Calculated properties

GFN1-xTB (tight binding) gives Al₅P₄Sb (R3m, #160) an average volume per atom of 22 A^3/atom. LDA gives Hf₂Ru₃Ni (R3̄m, #166) an average DOS within approximately ±0.2 eV of the Fermi level of 1.089 states/eV per atom. DSH predicts that FrLiZnTeSe (C222₁, #20) has a calculated band-gap energy of 3.2 eV. HISS predicts that Ti2Rh4SiGe (Cmmm) (-0.75% biaxial strain in the (001) plane) (remark: without LO-TO splitting) has a highest Γ-point phonon frequency of 379 1/cm. SevenNet-l3i5 (machine-learned potential) gives Li₄TiS₄ (I4̄2m, #121) a softest optical mode frequency at q = 0 (negative if unstable) of 113.2 1/cm. HISS gives zinc-blende BeS (F-43m) a calculated band-gap energy of 4.6 eV. In experiments on it, the band gap is 5.5 eV. r²SCAN+SOC predicts that Be₂CdZn₂S₅ (R3m, #160) has a reciprocal of the direction-averaged inverse hole effective mass of 0.768 m_0. LDA gives Ni₅Al₃ (Cmmm, #65) an average volume per atom of 11 A^3/atom. r2SCAN gives L12 VIr₃ an elastic constant C44 of 282.1 GPa, a ν_H of 0.230, a polycrystalline longitudinal elastic wave velocity v_l of 5.922 km/s, a S-wave velocity of the polycrystalline material of 3.506 km/s and a Debye temperature from elastic wave velocities of 481.0 K. TM gives NiCu (R3̄m, #166) a ΔE_f of 0.0 eV atom⁻¹. HSE06 predicts that CsI₂ (C2/m, #12) has a calculated direct gap E_g,dir of 2.657 eV. BLYP gives KTl₂AlF₆ (Fm3̄m, #225) (remark: doubtful: the cell is unstable against strain in DFT) a polycrystalline longitudinal elastic wave velocity v_l of 3.088 km/s, a S-wave velocity of the polycrystalline material of 1.358 km/s and a Debye temperature from elastic wave velocities of 174.8 K. LAK gives AlBN₂ (R3m, #160) (at 6 GPa) an average volume per atom of 8 A^3/atom. PET-MAD-S 1.6+D3(BJ) (machine-learned potential) predicts that Fr₂AgAsCl₆ (Fm3̄m, #225) has an incompressibility of 36 GPa. HSE06 predicts that Ti₃Mo₄ (R3m, #160) has an average DOS within approximately ±0.2 eV of the Fermi level of 0.701 states/eV per atom. SevenNet-0 (machine-learned potential) gives Sn₃Ge₂Si (I4̄m2, #119) an incompressibility of 50 GPa. r2SCAN predicts that CuFeSb (P4/nmm, #129) has a calculated band-gap energy of 0.0 eV. PET-OMat-S (machine-learned potential) gives hexagonal Na₃Sb (P6₃/mmc, #194) an average volume per atom of 30 A^3/atom. In experiments on Na3Sb (P63/mmc), the volume is 29.48 Å³/atom (diffraction). PBEsol predicts that CaRhZn₅ (P4/mmm, #123) has an average volume per atom of 18 A^3/atom. MACE-MPA-0 (machine-learned potential) gives K₂TlAsCl₆ (R3, #146) (+0.8% biaxial strain in the (11-20) plane) (remark: without LO-TO splitting) a highest Γ-point phonon frequency of 250 1/cm. LDA gives Cu2Bi2O2SSe (P4mm) (+2.4% uniaxial strain along [001], other dimensions held) a calculated band-gap energy of 0.3 eV. Experiment gives unstrained BiCuOS0.5Se0.5 (alloy, P4/nmm) a band gap of 0.89 eV (infrared diffuse reflectance). MGGAC gives Sn₂Pb₂S₂TeSe (Pm, #6) a calculated direct gap E_g,dir of 1.129 eV. PET-OMat-S (machine-learned potential) predicts that Al₄HfZrN₄ (P2/m, #10) (remark: doubtful: it includes the strain energy of another functional's geometry) has a ΔE_f of -1.0 eV atom⁻¹. r2SCAN gives CaTiV₂O₈ (I4̄m2, #119) (on the lattice of CaZrV2O8) a mean nearest-neighbor separation of 1.809 Å and an average distance from the Ti site to its 8 nearest neighbors of 2.196 Å.